compound  space group  theory  remark  result  lab value
tetragonal rubidium manganese chloride (Rb₃Mn₂Cl₇)  I4/mmm  r2SCAN+U  -  net magnetic moment 0.0 μB per atom  -
cubic francium hafnium chloride (Fr₂HfCl₆)  Fm3̄m  HSEsol  -  theoretical band gap 5.6 eV  -
cubic zinc iron telluride (Zn₃FeTe₄)  P4̄3m  DFT-PBE  -  volume 29 Å³ per atom  -
LaAgSeI2  R-3m  r2SCAN+rVV10  -  density 5.36 g/cm³; cohesive energy 3.93 eV/atom  -
tetragonal gadolinium nickel silicide (GdNi₉Si₄)  I4/mcm  DFT-r2SCAN  -  formation energy -0.6 eV per atom  -
rhombohedral Si₂ClF₇  R3m  r2SCAN+D4  -  formation energy -3.1 eV per atom  -
monoclinic gadolinium lutetium scandium sulfide (Gd₂LuScS₆)  P2₁/c  DFT-r2SCAN  -  theoretical band gap 2.2 eV  -
rhombohedral copper tantalum sulfide (CuTaS₂)  R3m  DFT-r2SCAN  -  shear modulus 64 GPa; Young's modulus 165 GPa  -
orthorhombic lanthanum iridium boride (LaIr₂B)  Cmcm  DFT-r2SCAN  -  volume 17 Å³ per atom  -
SrSnSe2  Pmm2  DFT-r2SCAN  -  electronic permittivity by r2SCAN 13.82  -
monoclinic cesium sodium lanthanum oxide (CsNaLa₂O₄)  P2₁/m  r2SCAN+rVV10  -  net magnetic moment 0.0 μB per atom  -
SrFe2O4  Cm  a switching path (energies and Berry phases in r2SCAN)  -  ideal switching field 2.8 MV/cm  -
MgBeSiC2  P3m1  HSEsol  -  net magnetic moment 0.0 μB per atom  -
monoclinic V₂SIBr  P2/m  r2SCAN+rVV10  -  largest atomic moment 2.37 μB; magnetisation 0.00 T; lead of parallel spins over the best other order -189 meV per magnetic atom  -
cubic Sc₂RuIn intermetallic  Fm3̄m  DFT-PBE  -  net magnetic moment 0.0 μB per atom  -
orthorhombic calcium cadmium arsenide (Ca₂CdAs₂)  Cmc2₁  r2SCAN+rVV10  -  theoretical band gap 1.4 eV  band gap = 1.0 eV (UV/vis absorption)
monoclinic Li₂VO₃Cl  P2₁/m  r2SCAN+rVV10  -  bulk modulus 40 GPa  -
cubic cesium rhenium iodide (Cs₂ReI₆)  Fm3̄m  DFT-r2SCAN  -  largest atomic moment 2.15 μB; magnetisation 0.00 T; lead of parallel spins over the best other order -11 meV per magnetic atom  -
orthorhombic potassium bismuth iron oxide (KBiFe₂O₅)  Cmc2₁  HSE06+D3  -  theoretical least direct gap 4.21 eV; density 5.61 g/cm³  KBiFe2O5 (orthorhombic, brownmillerite family, Pna21): band gap = 1.59 eV (direct)
tetragonal lanthanum zirconium antimonide (LaZrSb)  P4/nmm  r2SCAN+rVV10  -  theoretical band gap 0.0 eV  -
rhombohedral Sc₂Co₄NiZn₃ intermetallic  R3̄m  DFT-r2SCAN  -  volume 13 Å³ per atom  -
hexagonal rubidium zinc beryllium fluoride (RbZnBe₃F₉)  P6̄c2  DFT-r2SCAN  -  density 3.10 g/cm³; energy above competing phases -7 meV/atom; cohesive energy 4.82 eV/atom  -
hexagonal Co₅Ni₃ intermetallic  P6₃/mmc  DFT-r2SCAN  -  density 9.18 g/cm³; energy above competing phases 27 meV/atom; cohesive energy 4.69 eV/atom; states at Fermi level 0.97 per eV per atom  -
cubic iridium sulfide (IrS₂)  Pa3̄  DFT-PBE  -  net magnetic moment 0.0 μB per atom  -
beta-ScO(OH)  -  r2SCAN0  -  theoretical least direct gap 7.63 eV; density 3.46 g/cm³; energy above competing phases 13 meV/atom  ScO(OH) (orthorhombic, Cmcm): density = 3020 kg/m³
SrFe2TeF4  C2  r2SCAN+U  -  largest atomic moment 3.38 μB; magnetisation 0.00 T; lead of parallel spins over the best other order -35 meV per magnetic atom  -
hexagonal ThIr₂In intermetallic  P6₃/mmc  DFT-r2SCAN  -  density 14.72 g/cm³; energy above competing phases 70 meV/atom; cohesive energy 6.30 eV/atom; states at Fermi level 0.50 per eV per atom  -
Li2B4O7  C2  DFT-r2SCAN  -  density 2.99 g/cm³; energy above competing phases 62 meV/atom; cohesive energy 6.20 eV/atom  Li2B4O7 (diomignite, I41cd): density = 2.44 g/cm³ (natural mineral, directly measured)
monoclinic MgNi₂O₂(BO₃)  P2/m  DFT-r2SCAN  the magnetic order is undecided  net magnetic moment 0.1 μB per atom  -
rhombohedral yttrium actinium telluride (YAc₃Te₆)  R3̄c  DFT-HSE06  -  theoretical least direct gap 1.65 eV  -
tetragonal RbMnBi intermetallic  P4/nmm  r2SCAN+rVV10  -  density 5.88 g/cm³; energy above competing phases -56 meV/atom; cohesive energy 2.66 eV/atom  -
Th2VS5  Pbam  DFT-r2SCAN  -  formation energy -2.0 eV per atom  -